[rev-vdW-DF2] MoW₂TaSe₈ (space group Imm2): E_f = -0.64 eV per atom
[DD-r²SCANH] C5H9NO6S (space group P-1), +3% uniaxial strain along [001], other dimensions held: calculated Eg = 6.99 eV
[PBEsol] Au₃Mg₄Sb (space group I4/mmm): V/N = 18.7 Å³ per atom
[SevenNet-0 (machine-learned potential)] Hf4Sb2AsP (space group P-3m1): V/N = 21.2 Å³ per atom
[r2SCAN] MnAs2O6 (space group P-31m), spins parallel: calculated Eg = 1.36 eV
[PBEsol+SOC] PuSb (space group P4/mmm): electronic density of states near the Fermi level (within about 0.2 eV) = 2.470 states/eV per atom, largest single-site spin moment (m_max) = 5.066 μB, maximum absolute m_orb over all atomic sites = 2.136 μB; vs measured: PuSb (Fm-3m): ordered moment 0.63 μB (for Pu)
[GFN1-xTB (tight binding)] AlGa₂As₃ (space group Cm): E − E(Cmc21 order, 33% unlike pairs) = -4.040 meV per atom
[HSE06] L12 Pt₃Ge (space group Pm3̄m): K0 = 235 GPa
[PBEsol] Sc4SbS3 (space group Pmm2): E_f = -1.65 eV per atom
[LDA] Sn3PbTe4 (space group Pm-3m), at 1.5 GPa: calculated Eg = 0.00 eV
[r2SCAN] MnRh2In (space group P4/mmm), -2% biaxial strain in the (001) plane: electronic density of states near the Fermi level (within about 0.2 eV) = 0.435 states/eV per atom, average Fermi velocity = 4.039 10⁵ m/s, spin polarization around the Fermi energy = 50.11 %, largest single-site spin moment (m_max) = 3.989 μB, strain energy = 9.386 meV per atom, average in-plane normal stress (+ tensile, − compressive) = -4.925 GPa
[rVV10+SOC] Fe3SnS2 (space group P63/mmc): net magnetization = 1.20 Bohr magnetons per atom
[r2SCAN] BiFeO3 (space group P4mm): largest single-site spin moment (m_max) = 3.935 μB; vs measured: BiFeO3 (rhombohedrally distorted perovskite, R3c): ordered moment 4.11 μB (single crystal, for Fe)
[r2SCAN] MnP-type IrSi (space group Pnma), +1.5% biaxial strain in the (001) plane: calculated Eg = 0.00 eV
[r2SCAN] CuCd₅ (space group Pmmm): calculated Eg = 0.00 eV
[PBEsol] HfZnO₃ (space group R3̄): effective mass of electrons = 0.39 m_e
[r2SCAN] AlAu₃Sr₂Ge₄ (space group P4̄m2), +0.8% uniaxial deformation along [001]: cell parameter a = 4.349 Å, c = 11.22 Å, ρ_calc = 8.475 g/cm³, mean nearest-neighbour distance = 2.749 Å, d_min(Al–first shell) = 2.658 Å, longest Al bond length in the first coordination shell = 2.658 Å
[GLLB-SC] NbTaRb₂O₆ (space group Imm2), +2.25% [010]/[100] shear strain: calculated Eg = 4.73 eV
[r2SCAN] Al₂Cu₂IrAg (space group Fmm2): ρ_calc = 9.026 g/cm³, mean nearest-neighbour distance = 2.482 Å, cell parameter a = 5.130 Å, b lattice parameter = 9.052 Å, c = 7.625 Å, mean Ag-site bond distance (CN = 13) = 2.899 Å
[PET-OMat-S (machine-learned potential)] AlGaNi₂Mn₂Ti₂ (space group P4̄m2): C44 = 95.32 GPa, isotropic Poisson ratio (VRH) = 0.294, vL (polycrystal) = 6.551 km s⁻¹, polycrystalline transverse sound velocity = 3.541 km s⁻¹, Debye temperature from elastic constants = 505.6 K
[PBEsol] GaLiC (space group P6₃/mmc): effective mass of electrons = 0.26 m_e
[r2SCAN] cadmoselite (CdSe), uniaxial strain ∥ [11̄00]: +2.4%, transverse dimensions constant: mh* (harmonic average over directions) = 0.280 m_e, strain energy = 3.684 meV per atom, applied uniaxial stress (σ > 0 for tension) = 1.692 GPa; vs measured: unstrained CdSe (P63mc): hole mass 0.6 m_e (density-of-states)
[PBE+U] Ga₂Co₂Tl₂O₉ (space group Pbam): net magnetization = 0.01 Bohr magnetons per atom
[MACE-MPA-0 (machine-learned potential)] SnAu₃ (space group I4/mmm): E_f = -0.05 eV per atom